## CdS (C2/m)
r2SCAN+rVV10 results
cell volume per atom: 28 A^3/atom
lab value: CdS (F-43m): volume 24.81 Å³/atom (diffraction)

## MgBeSe₂ (Pna2₁), (120) surface plane
r2SCAN+rVV10 results
surface energy per unit area: 0.6 J m⁻²

## Ni₃B (Pnma), (110) surface plane, NM calculation
r2SCAN results
electron work function: 5.2 eV

## Ba₇Nb₆O₂₁ (R3̄m)
r2SCAN+rVV10 results
modulus of rigidity: 76 GPa
modulus of elasticity in tension: 193 GPa